First-principles data

Crystal & Symmetry & System & Method & Remark & Result & observed \\
\hline
B-Ta$_2$O$_5$ & - & - & WC & - & computed bandgap 3.03 eV & Ta2O5 (phase not stated): band gap = 3.9 eV \\
FePtPd$_2$Ni$_2$ & C2 & (1 0 0)-oriented surface, 8.7 Å film & r2SCAN meta-GGA & doubtful: it includes the strain energy of another functional's geometry & surface energy σ 1.65 J/m^2 & - \\
cristobalite-like GeSe$_2$ & I-42d & (1 1 0)-oriented surface, 8.1 Å film & DFT (PBEsol) & - & computed bandgap 1.46 eV & bulk GeSe2 (amorphous): optical gap = 2.2 eV (optical absorption) \\
NaSb$_3$F$_{10}$ & P6$_3$ & Pb-on-Sb substitution ($\mathrm{Pb_{Sb}}$), 1 in 6 & DFT (PBE) & doubtful & computed largest E$_g$ near the Fermi energy 3.744 eV; computed energy gap between occupied and unoccupied states 0.496 eV & undoped NaSb3F10 (P63): band gap = 5.0 eV \\
CaCl2-type CaBr2 & Pnnm & (001) surface, 8.6 Å film & DFT (PBEsol) & - & mean NN distance 2.777 Å; geometric slab thickness excluding atomic radii 6.840 Å; shortest interatomic distance d$_{min}$ 2.755 Å & - \\
Hg$_2$AsI & R3m & - & DFT (PBEsol) & - & density of states N(E) averaged over approximately E$_F$ ± 0.4 eV 0.113 states/eV per atom & - \\
Ti$_4$NbN$_5$ & R-3m & O-on-N substitution ($\mathrm{O_{N}}$) (site 2 of 3), 20% O & DFT (PBE) & - & density of states N(E) averaged over approximately E$_F$ ± 0.4 eV 0.481 states/eV per atom & - \\
ZnS & I-4m2 & under -1.5% of biaxial strain in the (001) plane & AM05 & - & computed largest E$_g$ near the Fermi energy 2.028 eV; computed energy gap between occupied and unoccupied states 2.028 eV & unstrained ZnS (zincblende, F-43m): band gap = 3.85 eV (19 K, measured value quoted from literature) \\
LiAlS2 & R3m & (11-20) surface, 5.7 Å film & HSE06@PBE & - & computed bandgap 3.11 eV & - \\
BiSbSeTe2 & C2/m & sheet, 1 layer & PBE0@PBE & - & valence band maximum below the vacuum level 5.64 eV & - \\
B$_3$Al$_3$P$_5$As & Pmm2 & neutral P on the Al site ($\mathrm{P_{Al}}$) (next to 4 P), 24-atom cell, from the pure elements & r2SCAN meta-GGA & doubtful: it includes the strain energy of another functional's geometry & formation energy 3.11 eV & - \\
Fe$_3$Ge & Pm-3m & (1 1 1)-oriented surface, 4.1 Å film & DFT (PBEsol) & - & mean NN distance 2.438 Å; geometric slab thickness excluding atomic radii 2.535 Å; shortest interatomic distance d$_{min}$ 2.399 Å & - \\
ScGe$_2$SbTe$_5$ & P3m1 & neutral Te vacancy ($\mathrm{V_{Te}}$) (next to 6 Ge), 36-atom cell & rev-vdW-DF2 & - & average outward displacement of the defect's nearest neighbors -0.103 Å; largest atomic shift in the host crystal 0.183 Å & - \\
Co5Ni & P2/m & - & DFT (PBEsol) & - & density of states N(E) averaged over approximately E$_F$ ± 0.2 eV 1.095 states/eV per atom; DOS spin polarization near E$_F$ -72.40 %; max. atomic spin moment m$_s$ 1.651 Bohr magnetons & - \\
Al$_3$GaO$_6$ & Cm & neutral Ga on the Al site ($\mathrm{Ga_{Al}}$) (site 3 of 3), 30-atom cell, from the pure elements & DFT (PBEsol) & - & formation energy 2.76 eV & - \\
ScAlO$_3$ & R3c & (11-20)-oriented surface, 10.1 Å film & DFT (PBEsol) & - & CBM depth below vacuum 2.79 eV & - \\
CdHgZn$_2$S$_4$ & P3m1 & neutral Zn on the Cd site ($\mathrm{Zn_{Cd}}$), 32-atom cell, from the pure elements & PET-MAD-S 1.6 (machine-learned potential) & - & formation energy -0.44 eV & - \\
wolframite-type ScTaO$_4$ & - & (0 1 0)-oriented surface, 11.3 Å film & B3LYP & - & computed E$_g$ (direct) 5.964 eV & - \\
CsSnI$_3$ & Pnma & - & DFT (PBE) & - & V/N 47.3 Å³ per atom & volume = 43.59 Å³/atom (300 K, diffraction) \\
Pb$_2$SnSe$_3$ & P-3m1 & (11-20)-oriented surface, 6.4 Å film & DFT (PBEsol) & - & mean NN distance 2.890 Å; geometric slab thickness excluding atomic radii 4.170 Å; shortest interatomic distance d$_{min}$ 2.774 Å & - \\
Al₃Ag₃TaTi & No. 25 & neutral Al on the Ti site, 32-atom cell & DFT (PBEsol) & - & average outward displacement of the defect's nearest neighbors -0.009 Å; largest atomic shift in the host crystal 0.251 Å & - \\
Rb$_2$PtC$_2$ & P-3m1 & - & r2SCAN meta-GGA & - & V/N 26.3 Å³ per atom & volume = 26.08 Å³/atom (diffraction) \\
SnGeSi$_4$ & Imm2 & - & DFT-LDA & doubtful: it includes the strain energy of another functional's geometry & heat of formation 0.10 eV/atom & - \\
Sc$_3$Al$_2$N$_5$ & C2/m & (1 0 0)-oriented surface, 17.6 Å film & DFT (PBEsol) & - & CBM depth below vacuum 3.22 eV & - \\
WNbTe₄ & - & free-standing 2D crystal & WC & doubtful & density of states N(E) averaged over approximately E$_F$ ± 0.4 eV 0.566 states/eV per atom & - \\
InN & - & (110)-cut slab, about 11 Å thick & PBE0@PBE & - & CBM depth below vacuum 4.83 eV & - \\
VAlBi & P3$_1$12 & (0001)-oriented surface, 4.8 Å film & DFT (PBE) & - & density of states N(E) averaged over approximately E$_F$ ± 0.2 eV 0.756 states/eV per atom; DOS spin polarization near E$_F$ 11.94 %; max. atomic spin moment m$_s$ 0.155 Bohr magnetons & - \\
Ag$_3$Zn$_3$Sn$_2$ & Pmm2 & Bi-on-Sn substitution ($\mathrm{Bi_{Sn}}$) (site 2 of 2), 1 in 8 & DFT (PBE) & - & density of states N(E) averaged over approximately E$_F$ ± 0.4 eV 0.314 states/eV per atom & - \\
SiO$_2$ & Pna2$_1$ & (1 0 0)-oriented surface, 5.1 Å film & r2SCAN meta-GGA & doubtful: it includes the strain energy of another functional's geometry & surface energy σ 0.81 J/m^2 & SiO2 (amorphous): mean surface energy = 0.259 J/m² (296 K, surface enthalpy, dried precipitated silica gel, heat of solution calorimetry) \\
NaAlSi & P4/nmm & neutral Si vacancy ($\mathrm{V_{Si}}$), under +0.75% of biaxial strain in the (001) plane, 24-atom cell, from the pure elements & PET-OMAD-S (machine-learned potential) & - & formation energy 1.26 eV & - \\
Si-II & - & - & DFT (PBE) & - & unit cell dimension a 4.807 Å; lattice parameter c 2.657 Å & - \\
GeSb$_2$Se$_2$Te$_2$ & - & neutral Ge vacancy ($\mathrm{V_{Ge}}$) in a sheet, 28-atom cell & DFT-LDA & doubtful & valence band maximum below the vacuum level 5.63 eV & - \\